At the PET-MAD-S 1.6 (machine-learned potential) level, hexagonal LaCl3 (P63/m) (-2.4% biaxial strain in the (0001) plane) shows an average volume per atom of 26.2 Å^3/atom.
According to SevenNet-l3i5 (machine-learned potential), TaTiRu2Co2 (Imm2) (-1.5% biaxial strain in the (010) plane) has an average volume per atom of 13.7 Å^3/atom.
According to GGA-PBE, InGaNAs (R3m) has an average volume per atom of 19.7 Å^3/atom.
According to SevenNet-l3i5 (machine-learned potential), Cs<sub>2</sub>IBr (Fm-3m) has an average volume per atom of 46.5 Å^3/atom.
At the MACE-MPA-0 (machine-learned potential) level, CoNi<sub>2</sub>Si<sub>6</sub> (Immm) ((001)-plane biaxial strain: -2.4%) shows an average volume per atom of 12.9 Å^3/atom.
At the PET-MAD-S 1.6 (machine-learned potential) level, InGa<sub>2</sub>AlSe<sub>6</sub> (R3) ((0001)-plane biaxial strain: -0.8%) shows an average volume per atom of 22.1 Å^3/atom.
In the lab, GaInO3 (P63/mmc) shows a volume of 11.42 Å³/atom (diffraction). At the MACE-MPA-0 (machine-learned potential) level, GaInO3 (R3) shows an average volume per atom of 12.0 Å^3/atom.
According to SevenNet-l3i5 (machine-learned potential), SrAl<sub>2</sub>TiO<sub>6</sub> (R32) has an average volume per atom of 10.3 Å^3/atom.